Calculated properties

AlB2-type niobium diboride (P6/mmm, #191) by PBEsol → lattice constant a 3.097 Å, lattice constant c 3.285 Å, density 6.972 g/cm³, mean distance to the nearest neighbour 2.001 Å [lab value: a = 3.096 Å (hexagonal), density = 7000 kg/m³, or 7 g/cm³ (hexagonal)]
CoNi2Cu2 (R3m), -1.5% biaxial strain in the (0001) plane by EAM (force field) → energy relative to the unstrained cell 5.824 meV/atom, mean in-plane stress, positive in tension -5.749 GPa
CdHgZnTe3 (P3m1), +1.6% uniaxial strain along [11-20] by PBE → volume 34.4 Å³ per atom
Cl$_{2}$HNaZn (Pmmm), pressurized to 10 GPa by PBE → volume 14.8 Å³ per atom
CsGe<sub>3</sub>P<sub>3</sub> (Pmc2<sub>1</sub>, #26) by LDA → volume 26.0 Å³ per atom
FeCoPtNi<sub>5</sub> (P4/mmm, #123), uniaxial [110] strain of +1.2% by PBE → density of states within about 0.2 eV of the Fermi level 1.195 states/eV per atom, spin polarisation near the Fermi level -68.75 %, largest spin moment on one atom 2.881 μB, energy relative to the unstrained cell 1.257 meV/atom, uniaxial stress, positive in tension 2.874 GPa
CsNaClI (R3m) by PET-OMAD-S (machine-learned potential) (remark: without LO-TO splitting) → highest zone-center phonon frequency 140 cm⁻¹
MgCdZn2O4 (Cm) by PBEsol → formation energy -1.65 eV per atom
MoSiC<sub>2</sub> (P-4m2, #115), +3% biaxial strain parallel to (001) by PET-OMat-S (machine-learned potential) → energy relative to the unstrained cell 13.49 meV/atom, mean in-plane stress, positive in tension 5.664 GPa
ordered In<sub>0.75</sub>Al<sub>0.125</sub>Ga<sub>0.125</sub>S (Amm2, #38), +2.4% biaxial strain parallel to (010) by MACE-MPA-0 (machine-learned potential) → energy relative to the unstrained cell 5.001 meV/atom, mean in-plane stress, positive in tension 1.220 GPa
PbZnSe<sub>2</sub>, freestanding sheet, biaxially strained in plane by +1.5% by PBE → energy relative to the unstrained cell 3.471 meV/atom, mean in-plane stress, positive in tension 1.062 N/m
low-temperature 2H-barium manganese trioxide, uniaxial [0001] strain of -0.5% by PBEsol → lattice constant a 9.837 Å, lattice constant c 4.868 Å, density 5.868 g/cm³, mean distance to the nearest neighbour 2.074 Å, shortest distance from Ba to its first shell of neighbours 2.783 Å, longest distance from Ba to its first shell of neighbours 2.870 Å [lab value: unstrained BaMnO3 (P63cm): a = 9.847, c = 4.808 Å (diffraction); unstrained BaMnO3 (β, hexagonal, P63/mmc): density = 6.07 g/cm³ (pycnometry)]